Computed values

According to r²SCAN-L, Co$_4$Ni$_3$Ag (P-4m2) has a net magnetic moment of 1.07 μB per atom. According to HSE, InGa$_2$Se$_4$ (P-42m) (-1.2% biaxial strain parallel to (100)) has a density of states within about 0.2 eV of the Fermi level of 0.273 states/eV per atom. At the r²SCAN level, PdCrTe$_4$ (P2/m) (remark: doubtful: it includes the strain energy of another functional's geometry) shows a formation energy of -0.35 eV per atom. At the HSE level, AgZnSbO$_4$ (I-4) (cell parameters taken from AgZnAsO$_4$) shows a mean distance to the nearest neighbour of 1.943 Å and a mean distance from the Sb site to its 4 nearest neighbours of 1.871 Å. According to HSE06+D3, C$_8$H$_6$Se$_2$ (P2$_1$/c) (P = 2 GPa) has a longest distance from Se to its first shell of neighbours of 1.868 Å and a change in volume of -13.23 %. According to r²SCAN+SOC, SnSi$_2$ (P6/mmm) (remark: doubtful: it includes the strain energy of another functional's geometry) has a formation energy of 0.59 eV per atom. According to r²SCAN+D3(BJ), YOCl (Pmmn) has a formation energy of -3.45 eV per atom. Experiment gives YOCl (P4/nmm) a formation enthalpy of -1020 kJ/mol (powder, 298 K, oxide melt drop solution calorimetry). According to HSE06+D3(BJ), C$_5$H$_5$Cl$_3$Ti (P2$_1$/m) (P = 0.5 GPa) has a calculated band gap of 3.80 eV. At the AM05 level, Ca$_2$NiN$_2$ (I4/mmm) (+2.4% [001]/[110] shear strain) shows a net magnetic moment of 0.00 μB per atom. According to BEEF-vdW, RbSrCl3 (P4/mbm) (remark: doubtful) has a hole mass (harmonic mean over directions) of 1.921 m_e. According to MACE-MPA-0 (machine-learned potential), BaFeNiP2 (F222) has a shear modulus (Hill average) of 49.48 GPa, a Young's modulus (Hill average) of 126.0 GPa, a Poisson's ratio (Hill average) of 0.274, a longitudinal speed of sound in a polycrystal of 5.280 km/s, a transverse speed of sound in a polycrystal of 2.948 km/s and an elastic Debye temperature of 370.8 K. At the LDA level, Cs$_2$S$_5$ (C2/m) shows a calculated smallest direct gap of 1.398 eV. According to GGA-PBEsol, Be12V (I4/mmm) has a net magnetic moment of 0.03 μB per atom. At the r²SCAN level, Ru$_2$Ag$_2$Co (R3m) (spin-parallel state) shows a net magnetic moment of 0.35 μB per atom. At the HISS level, ZrTeHI (R3m) shows a mean electron effective mass of 0.63 electron masses. At the rev-vdW-DF2 level, CdTeSe2 (C2/m) shows a formation energy of -0.22 eV per atom. At the HSE level, Hf$_2$MoSe$_3$Te$_3$ (P3m1) shows a calculated band gap of 0.00 eV. At the rVV10 level, AlGaS$_2$ (Cm) shows a volume of 22.4 Å³ per atom. At the r²SCAN level, Nb3Au2 (I4/mmm) (+3% uniaxial strain along [001]) shows a volume of 17.8 Å³ per atom. As measured, unstrained Nb3Au2 (I4/mmm) has a volume of 17.34 Å³/atom (diffraction). According to CAM-B3LYP, C$_{22}$H$_{18}$N$_4$O$_6$S$_2$ (P2$_1$/c) (remark: doubtful: the k-mesh, or the interpolation on it, may be too coarse) has a calculated band gap of 4.48 eV. According to r²SCAN, Ca$_2$HgO$_2$Br$_2$ (C2/m) has a volume of 21.3 Å³ per atom. At the v2-sregTM level, MnSn$_2$ (I4/mcm) shows a calculated band gap of 0.00 eV. According to DD-RSH-CAM, CsScS$_2$ (P6$_3$/mmc) (P = 1.5 GPa) has a calculated band gap of 3.22 eV. According to GGA-PBEsol, InBiTa$_2$O$_8$ (I-4) (cell parameters taken from InBiV$_2$O$_8$) has a calculated band gap of 1.80 eV.